ScB2AlN4 (P-42m) by MACE-MPA-0+D3(BJ) (machine-learned potential) (remark: without LO-TO splitting) => top optical phonon 889 cm⁻¹
elemental sulfur (P3_221) by r2SCAN (remark: doubtful: it relaxed to a cell whose proportions differ from the given one's by over 8%; without LO-TO splitting) => top optical phonon 493 cm⁻¹ [experimental value: S (orthorhombic S8, Fddd): highest zone-centre phonon 470 cm⁻¹ (powder, Raman)]
zirconium silicon telluride (P4/nmm) by MACE-MPA-0 (machine-learned potential) (remark: without LO-TO splitting) => top optical phonon 271 cm⁻¹
SiGe7 (P-43m), (111) biaxial strain, ε = -1.6% by LDA (remark: without LO-TO splitting) => top optical phonon 403 cm⁻¹
YHF (F-43m), under 8 GPa pressure by LDA (remark: doubtful; without LO-TO splitting) => top optical phonon 1069 cm⁻¹
GaScN2 (P3m1) by PBEsol (remark: without LO-TO splitting) => top optical phonon 617 cm⁻¹
B2PN (P-4m2), (001) biaxial strain, ε = -2.4% by GFN1-xTB (tight binding) (remark: without LO-TO splitting) => top optical phonon 920 cm⁻¹
NiAs-type nickel monotelluride (P6_3/mmc), (0001) biaxial strain, ε = +1% by PBEsol (remark: without LO-TO splitting) => top optical phonon 224 cm⁻¹
Al4As3Sb (Amm2) by PET-OMat-S (machine-learned potential) (remark: without LO-TO splitting) => top optical phonon 364 cm⁻¹
Li2S (Fm-3m), on the lattice of Li2Se by PET-MAD-S 1.6 (machine-learned potential) (remark: without LO-TO splitting) => top optical phonon 305 cm⁻¹ [experimental value: unstrained Li2S (Fm-3m): highest zone-centre phonon 373 cm⁻¹ (powder, Raman spectroscopy)]
ScAuF4 (R-3m) by PET-MAD-S 1.6+D3(BJ) (machine-learned potential) (remark: without LO-TO splitting) => top optical phonon 494 cm⁻¹
HfTa2NbN4 (P2/m) by MACE-MPA-0 (machine-learned potential) (remark: without LO-TO splitting) => top optical phonon 504 cm⁻¹
tetragonal perovskite lead(II) titanate, (001) biaxial strain, ε = -1.6% by PBEsol (remark: without LO-TO splitting) => top optical phonon 709 cm⁻¹ [experimental value: unstrained PbTiO3 (tetragonal, P4mm): highest zone-centre phonon 794 cm⁻¹ (single crystal, A1(LO3) mode, Raman)]
RuRh2Ni (P3m1) by MACE-MPA-0 (machine-learned potential) (remark: without LO-TO splitting) => top optical phonon 251 cm⁻¹
h-BN (P63/mmc), -0.8% uniaxial strain along [11-20] by rev-vdW-DF2 (remark: without LO-TO splitting) => top optical phonon 1368 cm⁻¹ [experimental value: unstrained BN (hexagonal, AA' stacking, P63/mmc): highest zone-centre phonon 1366 cm⁻¹ (Raman spectroscopy)]
MnSnTi2O6 (R3) by PET-OMat-S (machine-learned potential) (remark: without LO-TO splitting) => top optical phonon 757 cm⁻¹
Ca2FeTaO6 (P4/mmm) by SevenNet-0 (machine-learned potential) (remark: without LO-TO splitting) => top optical phonon 748 cm⁻¹
WSSe (P-3m1) by CHGNet 0.3.0+D3(BJ) (machine-learned potential) (remark: without LO-TO splitting) => top optical phonon 382 cm⁻¹ [experimental value: WSSe (Janus 2H-type monolayer, P3m1): highest zone-centre phonon 423 cm⁻¹ (monolayer, 10 K, Raman)]
Zn2CdTe3 (Cmc2_1) by Stillinger-Weber (force field) (remark: without LO-TO splitting) => top optical phonon 273 cm⁻¹
AlB3P4 (P-43m) by PET-OMat-S (machine-learned potential) (remark: without LO-TO splitting) => top optical phonon 693 cm⁻¹
magnesium germanium nitride (P3m1) by PET-MAD-S 1.6 (machine-learned potential) (remark: without LO-TO splitting) => top optical phonon 851 cm⁻¹
ZrTe2 (P-3m1), -2% biaxial strain in the (0001) plane by PBE+D3(BJ) (remark: without LO-TO splitting) => top optical phonon 232 cm⁻¹
CdMnS2 (I-42d) by SevenNet-0 (machine-learned potential) (remark: without LO-TO splitting) => top optical phonon 277 cm⁻¹
GaZr (P-6m2), keeping the HfZr lattice by PBE (remark: without LO-TO splitting) => top optical phonon 165 cm⁻¹
TaSbS5 (I4mm) by SevenNet-0 (machine-learned potential) (remark: doubtful: it relaxed to a cell whose proportions differ from the given one's by over 8%; without LO-TO splitting) => top optical phonon 551 cm⁻¹
IrCuAl2 (P4/mmm), (100) biaxial strain, ε = -2% by PET-OMat-S (machine-learned potential) (remark: without LO-TO splitting) => top optical phonon 369 cm⁻¹
NaCsGeBr6 (F-43m) by PET-MAD-S 1.6 (machine-learned potential) (remark: without LO-TO splitting) => top optical phonon 210 cm⁻¹
rock-salt RbBr (Fm-3m), +3% biaxial strain in the (110) plane, other dimensions held by PBEsol (remark: without LO-TO splitting) => top optical phonon 80 cm⁻¹ [experimental value: RbBr (Fm-3m): highest zone-centre phonon 88 cm⁻¹ (film, far-infrared transmission)]
TiO2 (P3221) by PBEsol (remark: without LO-TO splitting) => top optical phonon 975 cm⁻¹ [experimental value: TiO2 (rutile, P42/mnm): highest zone-centre phonon 826 cm⁻¹ (B2g, highest Raman-active mode)]
Ag2VNbO6 (Fm-3m) by PBEsol (remark: without LO-TO splitting) => top optical phonon 896 cm⁻¹
scandium orthoniobate (I-4m2) by PBEsol (remark: without LO-TO splitting) => top optical phonon 655 cm⁻¹
Al5BSb6 (P3m1) by MACE-MPA-0 (machine-learned potential) (remark: without LO-TO splitting) => top optical phonon 446 cm⁻¹